Simulation summary

DFT-r2SCAN gives RhPt₂Te₆ (C2/m) a calculated E_gap of 0.00 eV.

DFT-PBEsol predicts that NiSi (P4/mmm) has an electronic density of states near the Fermi level (within about 0.4 eV) of 0.326 states/eV per atom.

PET-OMat-S (machine-learned potential) predicts that CrMn2GaN (P4/mmm) (-1% biaxial strain in the (001) plane) has an average volume per atom of 10.8 Å³ per atom.

PET-MAD-S 1.6 (machine-learned potential) predicts that Pt₃PdGeSi₃ (Pm) (under biaxial strain of +1.6% in the (001) plane) has a ΔE vs. the undeformed cell of 5.322 meV per atom and an average of the two in-plane principal stresses (tension taken as positive) of 3.429 GPa.

PET-OMat-S (machine-learned potential) predicts that CdPbSSe (Cm) has a Hill shear modulus of 6.00 GPa, a polycrystalline Young's modulus (Hill) of 16.55 GPa, a Poisson's ratio from the Hill-averaged bulk and shear moduli of 0.378, a longitudinal sound speed in the polycrystalline material of 2.284 km s⁻¹, a polycrystalline shear wave velocity of 1.011 km s⁻¹ and a θD from elastic constants of 108.8 K.

DFT-r2SCAN predicts that aluminum antimonide (AlSb) (R3̄m) (pressurized to 2 GPa) has an average volume per atom of 21.9 Å³ per atom. When AlSb (F-43m) at ambient pressure is measured, the volume is 28.86 Å³/atom (diffraction).

DFT (LDA) predicts that TaNbO₅ (Pm) (remark: doubtful) has a hole conductivity effective mass (directional harmonic mean) of 1.999 m_e.

MACE-MPA-0 (machine-learned potential) gives LaBiAl₂O₆ (P4/mmm) a bulk modulus B of 197 GPa.

optB88-vdW gives paraelectric LN (under uniaxial strain of +2% in the [11̄00] direction) a calculated minimum direct energy gap of 2.547 eV. Experiment gives unstrained LiNbO3 (R3c) a smallest direct gap of 3.9 eV (single crystal, 298 K, direct transition).

DFT (LDA) gives dichromium trisulfide (Cr₂S₃) (R3̄) (lattice parameters set to Cr₂Se₃ values) a total magnetic moment per atom of 0.00 μB per atom.

PET-OMat-S+D3(BJ) (machine-learned potential) gives In₃GaSe₃S (P3m1) (under biaxial strain of -1.6% in the (0001) plane) an average volume per atom of 26.7 Å³ per atom.

B3LYP gives rock-salt magnesium sulphide (+2% (001) biaxial strain, out-of-plane dimension fixed) a calculated E_gap of 4.03 eV.